DFT results

| compound | space group | system | method | remark | result | observed |
|---|---|---|---|---|---|---|
| hexagonal antiperovskite Ba₃NBi | - | - | DFT (PBE) | - | calculated smallest direct gap 0.647 eV | - |
| Cu₂InAlO₄ | P-3m1 | (10-10) surface, film thickness 5.4 Å | r2SCAN+rVV10 | - | CBM depth below vacuum 4.10 eV | - |
| HfTiSiGeTe₈ | - | 2D slab | DFT (r2SCAN) | - | formation energy -0.44 eV atom⁻¹ | - |
| Al₃AsPSb | C222₁ | - | PBEsol+D3 | doubtful: it includes the strain energy of another functional's geometry | formation energy -0.33 eV atom⁻¹ | - |
| Cu2Sb-type manganese aluminum germanide | - | (100) surface, film thickness 9.6 Å | SevenNet-l3i5 (machine-learned potential) | - | surface energy 1.30 J/m² | - |
| B2 AlCo | - | - | DFT (PBEsol) | - | orientationally averaged unscreened plasma frequency 4.002 eV; product of resistivity and electron mean free path, averaged over directions 17.20 10⁻¹⁶ Ω m² | - |
| BaSrF₂Cl₂ | Imma | - | DFT (PBE) | - | mean electronic dielectric constant ε_∞ 2.886; directionally averaged long-wavelength refractive index 1.699 | - |
| 1T-hafnium diselenide | - | 2D slab, 1-layer slab | PBE+D3(BJ) | - | CBM depth below vacuum 4.96 eV | - |
| zirconium silicate | - | (110)-oriented slab, t ≈ 9 Å, outermost O atoms replaced with Se | DFT (PBEsol) | - | ionization potential (IP) 5.39 eV | - |
| HfPtSi | Pnma | (010) surface, film thickness 7.7 Å | DFT (PBEsol) | - | average nearest-neighbor distance 2.505 Å; vertical distance between the film's topmost and bottommost nuclei 6.216 Å; smallest interatomic separation 2.358 Å | - |
| Al₅AsSbP₃ | Pm | - | DFT (PBEsol) | - | mean Sb–neighbor distance (4 nearest neighbors) 2.589 Å; mean P–neighbor distance (4 nearest neighbors) 2.400 Å | - |
| ordered Hf₀.₇₅Zr₀.₂₅O₂ | Pmm2 | Bi replacing Hf (Bi_Hf) (site 1 of 2), on 1 of 6 sublattice sites | DFT (r2SCAN) | doubtful: it includes the strain energy of another functional's geometry | substitution energy E_sub 8.91 eV | - |
| PbGeSi₄ | P3m1 | - | DFT (PBE) | - | mean atomic volume 24.0 Å³ per atom | - |
| alpha-tin monoxide | P4/nmm | 2D slab, 1-layer slab | vdW-DF-C09 | - | ionization potential (IP) 5.25 eV | SnO (P4/nmm): ionisation energy 4.65 eV (film, p-type, measured in air, photoelectron spectroscopy in air) |
| LaY₂S₃ | Immm | - | DFT (PBE) | - | mean Y–neighbor distance (6 nearest neighbors) 2.795 Å | - |
| CaBe2Ge2-type ThNi₂P₂ | - | (100) surface, film thickness 6.1 Å | DFT (r2SCAN) | - | electron work function 4.00 eV | - |
| VSnSe₄ | P2/m | - | DFT-LDA | - | magnetization M 0.12 μB/atom | - |
| rock-salt lead telluride | Fm-3m | (001) surface, film thickness 9.7 Å | DFT-LDA | - | ionization potential (IP) 4.75 eV | PbTe (Fm-3m): ionisation energy 4.9 eV (photoemission threshold) |
| PbZnSSe | P6₃mc | (10-10) surface, film thickness 10.2 Å | HSE06@PBE | - | CBM depth below vacuum 3.85 eV | - |
| Ta₅VC₆ | C2/m | - | DFT-LDA | - | formation energy -0.64 eV atom⁻¹ | - |
| chromium gallium carbide MAX phase | - | neutral missing Ga atom (v_Ga), 32-atom host supercell | DFT (PBEsol) | - | average nearest-neighbor outward relaxation at the defect site 0.009 Å; largest displacement of a host atom 0.023 Å | - |
| InGaS₃ | Cm | Cd replacing In (Cd_In) (6-fold site), dopant: Cd, 25% | LAK | - | total spin moment m_s of the cell 1 Bohr magnetons; largest local spin magnetic moment μ_spin 0.402 Bohr magnetons | - |
| GaAlPSb | P3m1 | Hg replacing Al (Hg_Al), dopant: Hg, 25% | DFT (PBEsol) | - | lattice constant a 4.044 Å; c 6.954 Å; mean dopant–neighbour distance over the 4 closest atoms 2.652 Å; change in cell volume per atom 0.541 % | - |
| In₂PN | P-4m2 | - | AM05 | - | bulk elastic modulus 85 GPa | - |
| Zr₂S₂TeSe | - | 2D slab | DFT (PBEsol) | - | electron work function 5.04 eV | - |
| zirconia | Pca2₁ | - | DFT (PBEsol) | - | lattice constant a 5.252 Å; b-axis lattice constant 5.048 Å; c 5.067 Å; ρ_calc 6.093 g/cm^3; average nearest-neighbor distance 2.064 Å; smallest interatomic separation 2.033 Å | a = 5.26, b = 5.068, c = 5.077 Å (diffraction, on the paper's own axes); ZrO2 (phase not stated): density 6000 kg/m³ (engineering ceramic) |
| LaYAl₂O₆ | R32 | neutral La on the Y site (La_Y), 40-atom supercell, referenced to the pure elements | DFT (PBE) | doubtful: it includes the strain energy of another functional's geometry | formation energy 0.07 eV | - |
| BiSbSe₃ | Cc | (010) surface, film thickness 14.9 Å | rSCAN | doubtful: it includes the strain energy of another functional's geometry | surface energy 0.09 J/m² | - |
| SrCd₂P₂ | P-3m1 | (0001) surface, film thickness 7.3 Å | HSE06@PBE | - | calculated electronic band gap 1.41 eV | SrCd2P2 (P-3m1): band gap 1.29 eV (a direct gap, at 298 K, by photoluminescence, on a powder) |
| manganese selenite | Pnma | (100) surface, film thickness 9.0 Å | DFT (PBEsol) | not the ground state | calculated electronic band gap 0.73 eV | - |
| Co2Ni | P-3m1 | (0001) surface, 6.0 Å film | vdW-DF2 | - | electronic density of states near the Fermi level (within about 0.2 eV) 1.351 states/eV per atom; spin polarization near E_F -79.18 %; largest local spin magnetic moment μ_spin 1.666 Bohr magnetons | - |
| Li₂TiMoO₆ | R3 | - | DFT (PBE) | - | lattice constant a 5.107 Å; c 13.76 Å | - |